We ran optB88-vdW on rhombohedral Hf2BSe in R3m (constrained to the Hf2CSe lattice) and found that its electronic density of states near the Fermi level (within about 0.2 eV) is 0.417 states/eV per atom and its mean carrier speed at the Fermi energy is 4.318 10⁵ m/s.
We ran HSE06 on hexagonal Cs3AgTe in P6_3/m (uniaxially strained by -1% along [0001]) (remark: doubtful) and found that its electronic density of states near the Fermi level (within about 0.2 eV) is 0.309 states/eV per atom.
When tetragonal ZrNi2Si2 in I4/mmm (uniaxially strained by +1.5% along [001]) is calculated with LDA (VWN), the electronic density of states near the Fermi level (within about 0.2 eV) is 0.617 states/eV per atom.
When monoclinic CaMgYWO6 in Cm is calculated with PBEsol, the electronic density of states near the Fermi level (within about 0.2 eV) is 0.489 states/eV per atom.
When trigonal YScCu2Ga2 in P-3m1 (at 3 gigapascals) is calculated with LDA, the electronic density of states near the Fermi level (within about 0.2 eV) is 0.498 states/eV per atom.
When orthorhombic La2ZrTiGe2 in Immm is calculated with PBEsol, the electronic density of states near the Fermi level (within about 0.2 eV) is 1.343 states/eV per atom.
When tetragonal Mo8Pd in I4/mmm (constrained to the Nb8Pd lattice) is calculated with r2SCAN, the electronic density of states near the Fermi level (within about 0.2 eV) is 0.972 states/eV per atom.
We ran r²SCAN+D3(BJ)-ATM+SOC on tetragonal WRu2In in P4/mmm and found that its electronic density of states near the Fermi level (within about 0.2 eV) is 0.841 states/eV per atom and its mean carrier speed at the Fermi energy is 4.167 10⁵ m/s.
We ran HSE06 on tetragonal Hf2PdAu3 in P4mm and found that its electronic density of states near the Fermi level (within about 0.2 eV) is 0.204 states/eV per atom.
When L10 PtCd is calculated with PBEsol, the electronic density of states near the Fermi level (within about 0.2 eV) is 0.274 states/eV per atom, the mean carrier speed at the Fermi energy is 10.19 10⁵ m/s, the intraband plasma frequency ω_p (isotropic average) is 7.184 eV, the ab-plane unscreened plasma frequency is 6.626 eV, the ħω_p,c is 8.187 eV and the (ρλ)_avg over directions is 10.84 10⁻¹⁶ Ω m².
When monoclinic Ag4AuSn in C2 (uniaxially strained by -3.6% along [001]) is calculated with PBEsol, the electronic density of states near the Fermi level (within about 0.2 eV) is 0.268 states/eV per atom and the tension-positive uniaxial stress is -3.264 GPa.
When tetragonal ScIrSi3 in I4mm (constrained to the YIrSi3 lattice) is calculated with OFR2, the electronic density of states near the Fermi level (within about 0.2 eV) is 0.297 states/eV per atom.
When tetragonal BaAu2Ga2 in I4/mmm (uniaxially strained by +0.75% along [001]) is calculated with LDA, the electronic density of states near the Fermi level (within about 0.2 eV) is 0.565 states/eV per atom, the elastic strain energy is 0.173 meV atom⁻¹ and the tension-positive uniaxial stress is 0.314 GPa.
When hexagonal NbAl in P6_3/mmc is calculated with PBEsol, the electronic density of states near the Fermi level (within about 0.2 eV) is 0.696 states/eV per atom, the mean carrier speed at the Fermi energy is 4.758 10⁵ m/s, the shear modulus (VRH average) is 62.19 GPa, the E_Hill is 163.7 GPa, the elastic constant C11 is 209.9 GPa and the elastic constant C12 is 145.7 GPa.
We ran SCAN on tetragonal Ta3AuZn2 in P4/mmm and found that its electronic density of states near the Fermi level (within about 0.2 eV) is 0.455 states/eV per atom.
We ran AM05 on Pt2Mo-type VNi2 in Immm and found that its electronic density of states near the Fermi level (within about 0.2 eV) is 0.857 states/eV per atom and its mean carrier speed at the Fermi energy is 3.485 10⁵ m/s.
When tetragonal Ca2AgAl7 in P-4m2 is calculated with OFR2, the electronic density of states near the Fermi level (within about 0.2 eV) is 0.188 states/eV per atom.
When cubic RhZr in Pm-3m is calculated with AM05, the electronic density of states near the Fermi level (within about 0.2 eV) is 0.926 states/eV per atom and the mean carrier speed at the Fermi energy is 5.637 10⁵ m/s.
We ran r2SCAN on tetragonal Y2PBi in P4/nmm and found that its electronic density of states near the Fermi level (within about 0.2 eV) is 0.177 states/eV per atom.
We ran r2SCAN on Ca2InGaAs2 in P4mm (at 3 GPa) and found that its electronic density of states near the Fermi level (within about 0.2 eV) is 0.268 states/eV per atom.
When hexagonal ZrTiOSe in P-6m2 is calculated with HSE06, the electronic density of states near the Fermi level (within about 0.2 eV) is 0.527 states/eV per atom.
When β-MoGe2 in I4/mmm (-1.2% uniaxial strain along [100]) is calculated with HSE06, the electronic density of states near the Fermi level (within about 0.2 eV) is 0.077 states/eV per atom, the elastic strain energy is 2.265 meV atom⁻¹ and the tension-positive uniaxial stress is -3.977 GPa.
When Zr4AgCu in I422 is calculated with PBEsol, the electronic density of states near the Fermi level (within about 0.2 eV) is 1.346 states/eV per atom, the shear modulus (VRH average) is 10.84 GPa, the E_Hill is 31.56 GPa, the elastic constant C11 is 150.3 GPa, the elastic constant C12 is 102.9 GPa and the elastic constant C13 is 98.63 GPa.
We ran PBEsol on hexagonal Rh4CuAl5 in P-6m2 and found that its electronic density of states near the Fermi level (within about 0.2 eV) is 0.600 states/eV per atom, its shear modulus (VRH average) is 78.17 GPa, its E_Hill is 203.0 GPa, its elastic constant C11 is 241.2 GPa, its elastic constant C12 is 90.31 GPa and its elastic constant C13 is 143.9 GPa.
We ran HSEsol on monoclinic Au2AgSn in Pm (constrained to the Au2InSn lattice) and found that its electronic density of states near the Fermi level (within about 0.2 eV) is 0.314 states/eV per atom and its mean carrier speed at the Fermi energy is 9.982 10⁵ m/s.
We ran SCAN+rVV10 on cubic CuAl3 in Pm-3m and found that its electronic density of states near the Fermi level (within about 0.2 eV) is 0.358 states/eV per atom and its mean carrier speed at the Fermi energy is 12.13 10⁵ m/s.
When trigonal ZrTi2S3Se3 in P3m1 is calculated with rMS-RPBEl, the electronic density of states near the Fermi level (within about 0.2 eV) is 0.143 states/eV per atom.
When hexagonal SrPt3Ga2 in P6/mmm is calculated with MS1, the electronic density of states near the Fermi level (within about 0.2 eV) is 0.258 states/eV per atom.
We ran HSE06 on tetragonal InSn in P4/mmm and found that its electronic density of states near the Fermi level (within about 0.2 eV) is 0.439 states/eV per atom and its mean carrier speed at the Fermi energy is 12.19 10⁵ m/s.
When L12 Mn3Pt in Pm-3m (uniaxially strained by +1.2% along [110]) is calculated with mBEEF, the electronic density of states near the Fermi level (within about 0.2 eV) is 0.770 states/eV per atom, the mean carrier speed at the Fermi energy is 2.979 10⁵ m/s, the spin polarization P close to the Fermi level is -71.17 %, the maximum local spin moment is 4.037 μ_B, the elastic strain energy is 0.815 meV atom⁻¹ and the tension-positive uniaxial stress is 1.876 GPa. Experimentally, unstrained Mn3Pt (Pm-3m) has an ordered moment of 3 μB (for Mn, 77 K, neutron powder diffraction).
We ran PBEsol on Sc6Ga2N in Fm-3m and found that its electronic density of states near the Fermi level (within about 0.2 eV) is 0.817 states/eV per atom, its shear modulus (VRH average) is 58.80 GPa, its E_Hill is 143.5 GPa, its elastic constant C11 is 148.4 GPa, its elastic constant C12 is 54.05 GPa and its elastic constant C44 is 68.10 GPa.
When orthorhombic TaRh in Pnma is calculated with HSE12s+SOC, the electronic density of states near the Fermi level (within about 0.2 eV) is 0.321 states/eV per atom.